DFT results

Within HSE06, Cu2SiSe3 [Cc] (+0.75% biaxial strain in the (010) plane) is found to have a calculated smallest direct gap of 1.382 eV. C10H10F6ClN2P [C2/m] (+1.5% shear strain between [100] and [010]) was studied in DD-RSH-CAM (remark: doubtful: the differences between the cells may be largely numerical noise or rounding), where its calculated smallest direct gap equals 7.641 eV. Within HSE06+D3, C5FeO5 [C2/c] (at 1.5 GPa) is found to have a calculated smallest direct gap of 4.841 eV. hafnium titanium sulfide (HfTi2S6) [C2/m] (on the lattice of HfZr2S6) was studied in HSE06+D3(BJ), where its calculated smallest direct gap equals 1.294 eV. Within vdW-DF3-opt1, CBrN [P4/nmm] (at 0.5 GPa) is found to have a calculated smallest direct gap of 5.017 eV. C8H6Te2 [P21/c] was studied in LDA, where its calculated smallest direct gap equals 2.002 eV. Within GLLB-SC, ilmenite-type CaSnO3 is found to have a calculated smallest direct gap of 6.189 eV. Within HSE06, Ba4Ca2SnGeTe8 [C2/m] (+3% shear strain between [001] and [010]) is found to have a calculated smallest direct gap of 2.145 eV. Mg3Pb4S3Se4 [R3m] was studied in GGA-PBEsol, where its calculated smallest direct gap equals 0.726 eV. Within HSE06, gallium niobium oxide (GaNbO4) [C2/m] (+1.5% biaxial strain in the (001) plane) is found to have a calculated smallest direct gap of 5.329 eV. potassium calcium hafnium selenide (K2CaHfSe4) [P2/m] was studied in HSEsol, where its calculated smallest direct gap equals 1.665 eV. Within M06, CTe2 [P42/mnm] is found to have a calculated smallest direct gap of 2.835 eV. Within TPSS, SnGe4S3Te2 [R3m] is found to have a calculated smallest direct gap of 0.609 eV. Within GW (G₀W₀@r2SCAN), molybdenum oxide (MoO3) [Cmcm] (+2% uniaxial strain along [100], other dimensions held) is found to have a calculated smallest direct gap of 1.462 eV. When MoO3 (orthorhombic alpha-MoO3, Pnma) is measured, the smallest direct gap is 3.2 eV (nanostructure, diffuse reflectance spectroscopy). SrZnF4 [I41/a] (+1.5% biaxial strain in the (100) plane, other dimensions held) was studied in LDA, where its calculated smallest direct gap equals 5.063 eV. Within SOGGA11, Sr2GaSiAs [P21/m] (remark: doubtful: the gap is so narrow that the bands may be crossed or inverted) is found to have a calculated smallest direct gap of 0.483 eV. BaCu2Se2 [Pnma] (+3% biaxial strain in the (001) plane, other dimensions held) was studied in LDA, where its calculated smallest direct gap equals 0.475 eV. In the lab, unstrained BaCu2Se2 (Pnma) shows a band gap of 1.63 eV (diffuse reflectance). Na2AgAsSeS3 [Cm] was studied in HSE06, where its calculated smallest direct gap equals 1.804 eV and its median energy of the optical transitions equals 5.577 eV. Mg2InSbO6 [R3] (+2% uniaxial strain along [0001], other dimensions held) was studied in HSE06, where its calculated smallest direct gap equals 4.013 eV, its median energy of the optical transitions equals 11.14 eV, its energy relative to the unstrained cell equals 3.571 meV/atom and its uniaxial stress, positive in tension equals 5.403 GPa. Cd2InSbO6 [R3] (+1.5% uniaxial strain along [0001]) was studied in HSE06, where its calculated smallest direct gap equals 2.341 eV, its hole mass (harmonic mean over directions) equals 2.205 m_e, its energy relative to the unstrained cell equals 1.214 meV/atom and its uniaxial stress, positive in tension equals 2.255 GPa. Within HSEsol, wolframite InTaO4 [P2/c] is found to have a calculated smallest direct gap of 5.337 eV and a hole mass (harmonic mean over directions) of 1.858 m_e. InGa6P4Sb3 [Cm] (+1.5% uniaxial strain along [010]) was studied in r2SCANh, where its calculated smallest direct gap equals 0.878 eV and its median energy of the optical transitions equals 4.326 eV. wurtzite GaAs (+3.6% shear strain between [0001] and [1-100]) was studied in HSE06, where its calculated smallest direct gap equals 1.268 eV, its median energy of the optical transitions equals 4.731 eV, its energy relative to the unstrained cell equals 3.606 meV/atom and its shear stress equals 1.401 GPa. As measured, unstrained GaAs (zincblende, F-43m) has a band gap of 1.42 eV (300 K, spectroscopic ellipsometry). Within mBEEF, C15H30InN3O3S3 [P-1] is found to have a calculated smallest direct gap of 4.215 eV.